{"compound": "monoclinic In6Se3S2", "space_group": "C2/m", "system": "S(i)×, 33-atom supercell", "method": "DFT-LDA", "density of states within about 0.4 eV of the Fermi energy [states/eV per atom]": 0.271}
{"compound": "tetragonal ScRu2Ga2", "space_group": "P4/mbm", "method": "MACE-MPA-0 (machine-learned potential)", "remark": "doubtful: the cell is unstable against strain in DFT", "bulk modulus [GPa]": 166}
{"compound": "GeSbTe3", "system": "Pb(Sb) in a sheet, 1 of 8 replaced", "method": "vdW-DF-cx", "work function [eV]": 5.0}
{"compound": "tetragonal In2TeS4(100) surface", "space_group": "I4/m", "system": "7.3 Å thick film", "method": "DFT (PBEsol)", "CBM depth below vacuum [eV]": 4.2}
{"compound": "SrRhGa", "space_group": "P4/nmm", "system": "(101) surface, 15.0 Å film", "method": "MVS", "calculated band gap Eg [eV]": 0.0}
{"compound": "Rb3LaCl6", "space_group": "R-3", "system": "Hf substituting for La, 1 in 4", "method": "SOGGA", "remark": "doubtful: it includes the strain energy of another functional's geometry", "substitution energy [eV]": 3.2}
{"compound": "tetragonal CsAuI3", "space_group": "I4/mmm", "lab value": "a = 8.284, c = 12.092 Å (297 K, diffraction)", "method": "r2SCAN meta-GGA", "cell length a [Å]": 8.354, "lattice constant c [Å]": 12.27, "crystallographic density Dx [g/cm3]": 5.512, "nearest-neighbor distance averaged over all atoms [Å]": 2.964, "mean nearest-neighbor distance dNN(I) [Å]": 2.658}
{"compound": "monoclinic Pb6S5Te(010) surface", "space_group": "C2/m", "system": "12.8 Å thick film", "method": "AM05", "valence band maximum below the vacuum level [eV]": 4.4}
{"compound": "orthorhombic CaCu2SiSe4", "space_group": "I222", "method": "SOGGA", "Γ-point frequency of the computational cell's topmost phonon branch [cm⁻¹]": 411.9}
{"compound": "tetragonal Ta3NbMn2(110) surface", "space_group": "P4/mmm", "system": "8.7 Å thick film", "method": "HSE06 hybrid DFT", "work function [eV]": 4.7}
{"compound": "orthorhombic La2GaAl5", "space_group": "Amm2", "method": "PET-MAD-S 1.6 (machine-learned potential)", "mean atomic volume [Å³/atom]": 22}
{"compound": "orthorhombic VMoNi14", "space_group": "Imm2", "method": "r2SCAN meta-GGA", "density of states within about 0.4 eV of the Fermi energy [states/eV per atom]": 1.449, "VNi7–MoNi7 mixing energy (P-6m2 endmembers as reference) [meV atom⁻¹]": -1.665}
{"compound": "rhombohedral LaHfAs2", "space_group": "R-3m", "method": "optB86b-vdW", "calculated band gap Eg [eV]": 0.0}
{"compound": "ZrHfO4", "space_group": "I41/a", "method": "DFT (PBEsol)", "bulk modulus [GPa]": 198}
{"compound": "stannite Cu2ZnSiTe4", "system": "Be(Si), 1 of 5 replaced", "method": "r2SCAN meta-GGA", "cell length a [Å]": 5.959, "lattice constant c [Å]": 11.83, "average bond length at the dopant site (4 nearest neighbors) [Å]": 2.458, "volume change per atom [%]": -1.163}
{"compound": "trigonal Cd2Zn4S3Se3", "space_group": "P3m1", "system": "Te(S) (site 1 of 3), 1 of 12 replaced", "method": "DFT (PBEsol)", "substitution energy [eV]": 0.7}